Computed values

In experiments on Ni (Fm-3m) at ambient pressure, the volume is 10.94 Å³/atom (293 K, diffraction). We ran WC on bcc Ni (pressurized to 4.5 GPa) and found that its volume is 10.3 Å³ per atom.

As measured, unstrained MgO (periclase, Fm-3m) has a refractive index of 1.74 (visible light). As measured, unstrained MgO (rocksalt, Fm-3m) has an electronic permittivity of 2.95 (single crystal, 295 K, infrared reflectance). We ran PBEsol on periclase (MgO) ((001)-plane biaxial strain: -1.6%) and found that its mean electronic relative permittivity is 3.246, its long-wavelength refractive index (mean over directions) is 1.802 and its birefringence (extraordinary less ordinary index) is 0.018.